First-principles data

crystal	space group	case	experimental value	method	result
SnHfS$_2$Te$_2$	P3m1, trigonal	bismuth-for-tin substitution (BiSn), doped at 1 in 4, biaxially strained by -0.5% in the (0001) plane	-	PBE+D3(BJ)	a 3.774 Å; cell parameter along the c axis 12.79 Å; avg. dopant–NN distance (6 neighbors) 2.897 Å; ΔV/V (per-atom volumes) 0.646 %
WGeSi	C2/m, monoclinic	-	-	GGA-PBE	a 8.709 Å; unit-cell edge length b 3.286 Å; cell parameter along the c axis 6.592 Å; density 10.82 g cm⁻³; mean nearest-neighbor separation 2.632 Å; conventional unit cell angle β 112.2 degrees
MoHfC	P31m, trigonal	-	-	GGA-PBEsol	a 5.379 Å; cell parameter along the c axis 4.930 Å
ordered Ge$_{0.4}$Si$_{0.6}$	C2/m, monoclinic	bismuth-for-germanium substitution (BiGe) (next to 4 Ge), site fraction 1/12	-	GGA-PBE	a 6.913 Å; unit-cell edge length b 3.981 Å; cell parameter along the c axis 16.37 Å; avg. dopant–NN distance (4 neighbors) 2.712 Å; ΔV/V (per-atom volumes) 2.545 %
alpha-Ga$_2$O$_3$	-	-	a = 4.979, c = 13.429 Å (α (corundum type), 297 K, X-ray diffraction), density = 6.4 g/cm³ (α)	GGA-PBEsol	a 5.006 Å; cell parameter along the c axis 13.46 Å; density 6.394 g cm⁻³; mean nearest-neighbor separation 1.932 Å; mean interatomic distance between gallium and its 6 nearest neighbouring atoms 2.006 Å
In5P3As2	Cm	-	-	GGA-PBEsol	a 7.304 Å; unit-cell edge length b 4.217 Å; cell parameter along the c axis 17.38 Å
ScCoSi	Pnma	-	a = 6.401 Å (powder, Guinier X-ray diffraction, on the paper's own axes)	GGA-PBEsol	a 6.389 Å; unit-cell edge length b 3.956 Å; cell parameter along the c axis 6.728 Å; density 5.155 g cm⁻³; mean nearest-neighbor separation 2.427 Å; shortest interatomic distance d$_{min}$ 2.301 Å
FeCrO$_3$	R-3, rhombohedral	titanium-for-chromium substitution (TiCr), site fraction 1/8	-	GGA-PBEsol	a 4.956 Å; cell parameter along the c axis 13.62 Å; avg. dopant–NN distance (6 neighbors) 1.970 Å; ΔV/V (per-atom volumes) 0.629 %
BiGa	P4/nmm, tetragonal	-	-	GGA-PBE	a 4.657 Å; cell parameter along the c axis 5.085 Å
T′-La2CuO4	I4/mmm	-	a = 3.77, c = 13.25 Å (K2NiF4 type); La2CuO4 (Cmce): density = 7.03 g/cm³ (single crystal, annealed in N2)	GGA-PBEsol	a 3.962 Å; cell parameter along the c axis 12.49 Å; density 6.867 g cm⁻³; mean nearest-neighbor separation 2.194 Å; shortest interatomic distance d$_{min}$ 1.981 Å
PtSnSSe$_3$	P3m1, trigonal	-	-	PBE+D3(BJ)	a 3.771 Å; cell parameter along the c axis 10.67 Å
ordered Mg$_{0.5}$Zn$_{0.5}$O	P3m1, trigonal	-	-	GGA-PBEsol	a 3.265 Å; cell parameter along the c axis 5.124 Å; density 4.271 g cm⁻³; mean nearest-neighbor separation 1.971 Å; shortest interatomic distance d$_{min}$ 1.964 Å
stishovite (SiO$_2$)	-	aluminum-for-silicon substitution (AlSi), site fraction 1/8	-	GGA-PBEsol	a 4.217 Å; cell parameter along the c axis 2.701 Å; avg. dopant–NN distance (6 neighbors) 1.858 Å; ΔV/V (per-atom volumes) 1.738 %
1T-SnSe2	P-3m1	-	a = 3.81, c = 6.14 Å (single crystal), density = 6.01 g/cm³ (trigonal)	r²SCAN+D3(BJ)	a 3.826 Å; cell parameter along the c axis 6.221 Å; density 5.825 g cm⁻³; mean nearest-neighbor separation 2.713 Å; mean interlayer spacing ⟨d⟩ 6.221 Å
Zr8C3N5	Cmm2	-	-	GGA-PBE	a 6.569 Å; unit-cell edge length b 9.258 Å; cell parameter along the c axis 6.567 Å
SbTiO$_3$	R3m, rhombohedral	-	-	r²SCAN	a 5.777 Å; cell parameter along the c axis 7.101 Å; density 5.282 g cm⁻³; mean nearest-neighbor separation 1.978 Å; shortest interatomic distance d$_{min}$ 1.965 Å
NiAs-type SnPt	-	-	a = 4.111, c = 5.439 Å (NiAs type (B8), X-ray diffraction)	r²SCAN	a 4.142 Å; cell parameter along the c axis 5.481 Å
Zn$_2$Li$_2$PAs	R3m, rhombohedral	carbon-for-phosphorus substitution (CP), +1.2% biaxial strain in the (0001) plane (cubic {111}), 1 in 4 substituted	-	GGA-PBE	a 4.196 Å; cell parameter along the c axis 19.73 Å; avg. dopant–NN distance (8 neighbors) 2.312 Å; ΔV/V (per-atom volumes) -2.328 %
ordered TiGa$_{0.5}$Al$_{0.5}$	Pmmm, orthorhombic	cadmium-for-aluminum substitution (CdAl), 12.5% Cd doping	-	GGA-PBE	a 2.832 Å; unit-cell edge length b 4.040 Å; cell parameter along the c axis 5.648 Å; avg. dopant–NN distance (12 neighbors) 2.887 Å; ΔV/V (per-atom volumes) 0.883 %
Tl$_3$AsS$_3$	R3m, rhombohedral	selenium-for-arsenic substitution (SeAs), site fraction 1/4	-	GGA-PBEsol	a 9.421 Å; cell parameter along the c axis 6.936 Å; avg. dopant–NN distance (3 neighbors) 2.265 Å; ΔV/V (per-atom volumes) -0.706 %
Janus PtSSe	-	-	-	PBE+D3(BJ)	a 3.677 Å; cell parameter along the c axis 4.708 Å
1H-AlCaSi	-	-	a = 4.196, c = 4.414 Å (hexagonal 1H, flat AlSi planes, single crystal, synchrotron x-ray and neutron diffraction)	GGA-PBEsol	a 4.190 Å; cell parameter along the c axis 4.293 Å; density 2.421 g cm⁻³; mean nearest-neighbor separation 2.691 Å; shortest interatomic distance d$_{min}$ 2.419 Å
MoCuNaN$_2$	P-4m2, tetragonal	-	-	GGA-PBE	a 3.610 Å; cell parameter along the c axis 5.664 Å; density 4.735 g cm⁻³; mean nearest-neighbor separation 2.162 Å; mean interatomic distance between sodium and its 6 nearest neighbouring atoms 2.666 Å
ordered Ta$_{0.75}$Nb$_{0.25}$N	Pmm2, orthorhombic	molybdenum-for-tantalum substitution (MoTa) (site 2 of 3), site fraction 1/12	-	GGA-PBE	a 2.948 Å; unit-cell edge length b 5.775 Å; cell parameter along the c axis 5.111 Å; avg. dopant–NN distance (6 neighbors) 2.230 Å; ΔV/V (per-atom volumes) -0.468 %